DFT results

r2SCAN+U run on strontium manganese tungsten oxide (Sr2MnWO6) (space group P2_1/c, No. 14) finished: highest mode slope = 4.6 cm-1/GPa, highest mode Gruneisen parameter = 0.79, least Gruneisen parameter of modes from 50 cm-1 = 0.16, bulk modulus = 139 GPa
r²SCAN run on ScTi2N2 (space group Immm) finished: highest mode slope = 4.3 cm-1/GPa, highest mode Gruneisen parameter = 1.36, least Gruneisen parameter of modes from 50 cm-1 = 0.43, bulk modulus = 178 GPa
r2SCAN+rVV10 run on YTe3 (space group Cmcm) finished: highest mode slope = 5.3 cm-1/GPa, highest mode Gruneisen parameter = 1.30, least Gruneisen parameter of modes from 50 cm-1 = 0.7, bulk modulus = 41 GPa
r2SCAN+rVV10 run on Mg2Sn2AsP3 (space group C2, No. 5) finished: highest mode slope = 8.8 cm-1/GPa, highest mode Gruneisen parameter = 1.51, least Gruneisen parameter of modes from 50 cm-1 = -1.7, bulk modulus = 62 GPa
r²SCAN run on cubic hafnium dioxide (space group Fm-3m, No. 225) finished: highest mode slope = 3.2 cm-1/GPa, highest mode Gruneisen parameter = 1.47, least Gruneisen parameter of modes from 50 cm-1 = 1.47, bulk modulus = 271 GPa; vs lab value: HfO2 (PbCl2 type, Pnma): bulk modulus = 340 GPa
r2SCAN+U run on iron titanium fluoride (FeTiF6) (space group P-1, No. 2) finished: highest mode slope = -5.1 cm-1/GPa, highest mode Gruneisen parameter = -0.10, least Gruneisen parameter of modes from 50 cm-1 = -0.1, bulk modulus = 12 GPa
r²SCAN run on Sc3MgRu2 (space group P4/mmm) finished: highest mode slope = 4.0 cm-1/GPa, highest mode Gruneisen parameter = 1.01, least Gruneisen parameter of modes from 50 cm-1 = 0.7, bulk modulus = 80 GPa
r²SCAN run on Ta3B2 (space group P4/mbm) finished: highest mode slope = 4.0 cm-1/GPa, highest mode Gruneisen parameter = 1.77, least Gruneisen parameter of modes from 50 cm-1 = 1.1, bulk modulus = 271 GPa
r²SCAN run on VFe4AlSi2 (space group R-3m) finished: highest mode slope = 2.6 cm-1/GPa, highest mode Gruneisen parameter = 1.70, least Gruneisen parameter of modes from 50 cm-1 = 1.38, bulk modulus = 262 GPa
r²SCAN run on TaBe3 (space group R-3m) finished: highest mode slope = 5.7 cm-1/GPa, highest mode Gruneisen parameter = 1.35, least Gruneisen parameter of modes from 50 cm-1 = 1.01, bulk modulus = 170 GPa
r²SCAN run on barium divanadate (space group P-1, No. 2) finished: highest mode slope = 6.0 cm-1/GPa, highest mode Gruneisen parameter = 0.39, least Gruneisen parameter of modes from 50 cm-1 = -0.8, bulk modulus = 61 GPa
r2SCAN+U run on FeIn2TeO8 (space group Cmmm, No. 65) finished: highest mode slope = 6.6 cm-1/GPa, highest mode Gruneisen parameter = 1.35, bulk modulus = 161 GPa
r²SCAN run on calcite-type AlBO3 (space group R-3c) finished: highest mode slope = 3.8 cm-1/GPa, highest mode Gruneisen parameter = 0.66, least Gruneisen parameter of modes from 50 cm-1 = -0.08, bulk modulus = 221 GPa; vs lab value: bulk modulus = 207.2 GPa (synchrotron powder XRD in a diamond anvil cell at room temperature)
r²SCAN run on alpha-Al4SiC4 finished: highest mode slope = 5.3 cm-1/GPa, highest mode Gruneisen parameter = 1.05, least Gruneisen parameter of modes from 50 cm-1 = -0.3, bulk modulus = 180 GPa; vs lab value: bulk modulus = 182 GPa (powder, 295 K, energy-dispersive synchrotron X-ray diffraction to 6 GPa)
r²SCAN run on mercury cadmium oxide (HgCd2O3) (space group R-3m, No. 166) finished: highest mode slope = 6.1 cm-1/GPa, highest mode Gruneisen parameter = 0.98, least Gruneisen parameter of modes from 50 cm-1 = 0.3, bulk modulus = 106 GPa
r²SCAN run on rubidium neodymium copper sulfide (RbNd2CuS4) (space group Cmcm, No. 63) finished: highest mode slope = 5.7 cm-1/GPa, highest mode Gruneisen parameter = 0.94, least Gruneisen parameter of modes from 50 cm-1 = 0.2, bulk modulus = 53 GPa
r²SCAN run on barium calcium yttrium oxide (BaCa2Y6O12) (space group P-6, No. 174) finished: highest mode slope = 5.9 cm-1/GPa, highest mode Gruneisen parameter = 1.19, least Gruneisen parameter of modes from 50 cm-1 = -0.4, bulk modulus = 125 GPa
r2SCAN+rVV10 run on CsBiSiS4 (space group P2_1/c, No. 14) finished: highest mode slope = 5.3 cm-1/GPa, highest mode Gruneisen parameter = 0.19, least Gruneisen parameter of modes from 50 cm-1 = -0.52, bulk modulus = 20 GPa
r2SCAN+rVV10 run on BiSiTe3 (space group P-31m, No. 162) finished: highest mode slope = 3.5 cm-1/GPa, highest mode Gruneisen parameter = 0.14, least Gruneisen parameter of modes from 50 cm-1 = -0.2, bulk modulus = 21 GPa
r²SCAN run on YScO2Te (space group P2_1/m, No. 11) finished: highest mode slope = 3.7 cm-1/GPa, highest mode Gruneisen parameter = 0.60, least Gruneisen parameter of modes from 50 cm-1 = 0.6, bulk modulus = 89 GPa
r²SCAN run on BiIrTe (space group P213) finished: highest mode slope = 3.2 cm-1/GPa, highest mode Gruneisen parameter = 2.10, least Gruneisen parameter of modes from 50 cm-1 = 0.5, bulk modulus = 120 GPa
r2SCAN+rVV10 run on In2GaAs3 (space group I-4m2) finished: highest mode slope = 4.1 cm-1/GPa, highest mode Gruneisen parameter = 1.06, least Gruneisen parameter of modes from 50 cm-1 = -1.6, bulk modulus = 64 GPa
r2SCAN+rVV10 run on KNiPS4 (space group P4_2/mnm, No. 136) finished: highest mode slope = 5.0 cm-1/GPa, highest mode Gruneisen parameter = 0.15, least Gruneisen parameter of modes from 50 cm-1 = -0.21, bulk modulus = 19 GPa
r²SCAN run on scandium hafnium nitride (ScHf4N5) (space group I4/m, No. 87) finished: highest mode slope = 3.5 cm-1/GPa, highest mode Gruneisen parameter = 1.79, least Gruneisen parameter of modes from 50 cm-1 = 1.08, bulk modulus = 269 GPa
r2SCAN+U run on yttrium tungsten oxide (YWO4) (space group Cmmm, No. 65) finished: highest mode slope = 5.1 cm-1/GPa, highest mode Gruneisen parameter = 1.17, least Gruneisen parameter of modes from 50 cm-1 = -9.7, bulk modulus = 190 GPa
r²SCAN run on indium vanadium oxide (InV3O9) (space group C2/c, No. 15) finished: highest mode slope = 3.6 cm-1/GPa, highest mode Gruneisen parameter = 0.11, least Gruneisen parameter of modes from 50 cm-1 = -2.5, bulk modulus = 31 GPa
r²SCAN run on intermetallic Er6Cu16Al7 (space group Fm-3m, No. 225) finished: highest mode slope = 5.4 cm-1/GPa, highest mode Gruneisen parameter = 1.71, bulk modulus = 106 GPa
r²SCAN run on Heusler Fe2TiSn (space group Fm-3m) (remark: In frozen waves, with the same functional and other k-points, the mode nearest to the one at 245 cm⁻¹ lies at 259, so that frequency is doubtful) finished: highest mode slope = 3.5 cm-1/GPa, highest mode Gruneisen parameter = 1.84, least Gruneisen parameter of modes from 50 cm-1 = 1.84, bulk modulus = 131 GPa
r²SCAN run on PrCrGe3 (space group P63/mmc) finished: highest mode slope = 7.1 cm-1/GPa, highest mode Gruneisen parameter = 2.02, least Gruneisen parameter of modes from 50 cm-1 = 1.0, bulk modulus = 80 GPa
r²SCAN run on orthorhombic SrCuO2 finished: highest mode slope = 4.2 cm-1/GPa, highest mode Gruneisen parameter = 0.68, least Gruneisen parameter of modes from 50 cm-1 = -1.6, bulk modulus = 91 GPa
r²SCAN run on intermetallic Sm2MnGa6 (space group Fm-3m, No. 225) finished: highest mode slope = 5.8 cm-1/GPa, highest mode Gruneisen parameter = 1.85, least Gruneisen parameter of modes from 50 cm-1 = 1.4, bulk modulus = 80 GPa
r²SCAN run on vanadium sulfide (V3S) (space group I-42m, No. 121) finished: highest mode slope = 3.4 cm-1/GPa, highest mode Gruneisen parameter = 1.55, least Gruneisen parameter of modes from 50 cm-1 = -3.2, bulk modulus = 212 GPa